Calculated properties

N12-SX predicts that S<sub>Se</sub> (6-fold site) in a sheet of Bi<sub>2</sub>Se<sub>2</sub>Te (1-in-14 replacement) (remark: doubtful) has an IP of 5.68 eV. r2SCAN meta-GGA predicts that Sr6NbO8 (space group Fm-3m) has a unit cell dimension a of 10.11 Å. AM05 gives Ba<sub>K</sub> in Cs<sub>5</sub>KBi<sub>2</sub> intermetallic (space group P-6m2) (1-in-4 replacement) (remark: doubtful: it includes the strain energy of another functional's geometry) a ΔE<sub>sub</sub> of -0.21 eV. MACE-MPA-0 (machine-learned potential) gives NiPtBi2 (space group P-3m1) an enthalpy of formation of -0.18 eV per atom. TM predicts that Cl<sub>S</sub> (site 1 of 8) in Hf<sub>2</sub>ZrNbS<sub>8</sub> (hafnium zirconium niobium sulfide) (space group P3m1) (1-in-32 replacement) (remark: doubtful: it includes the strain energy of another functional's geometry) has a ΔE<sub>sub</sub> of -0.13 eV. r2SCAN meta-GGA gives neutral V<sub>Ru</sub> (8-fold site) in Nb<sub>2</sub>Ru<sub>3</sub>Al intermetallic (space group P4/mmm) (supercell of 24 atoms) a density of states within about 0.4 eV of the Fermi energy of 0.491 states/eV per atom. DFT (PBEsol) gives ZnCdGe<sub>2</sub>P<sub>2</sub>As<sub>2</sub> (space group C2) a calculated electronic band gap of 0.45 eV. vdW-DF2 gives I<sub>Br</sub> in vacancy-ordered double perovskite Cs<sub>2</sub>TeBr<sub>6</sub> (1-in-24 replacement) a calculated largest gap near E<sub>F</sub> of 1.693 eV and a calculated energy separation between the highest filled and lowest empty states of 1.693 eV. In experiments on undoped Cs2TeBr6 (Fm-3m), the optical gap is 1.9 eV (powder, absorption edge). r2SCAN meta-GGA gives neutral V<sub>Ga</sub> (site 1 of 2) in InGaN<sub>2</sub> (indium gallium nitride) (space group Amm2) (supercell of 32 atoms) a net spin magnetization integrated over the cell of 3 Bohr magnetons and a largest single-site spin moment (m<sub>max</sub>) of 0.670 Bohr magnetons. DFT (PBEsol) predicts that F<sub>O</sub> (4-fold site) in Cu<sub>2</sub>ZnSiO<sub>4</sub> (space group C2/m) (1-in-16 replacement) has a ΔE<sub>sub</sub> of 1.04 eV. HISS predicts that a Sr<sub>2</sub>ZnPAs(110) slab (space group Cmc2<sub>1</sub>) (film thickness 8.2 Å) has an electron affinity χ of 1.66 eV. HSE06 hybrid DFT gives a neutral V vacancy (site 3 of 5) in V14MoIr (space group P4/mmm) (32-atom cell) a density of states within about 0.4 eV of the Fermi energy of 0.903 states/eV per atom.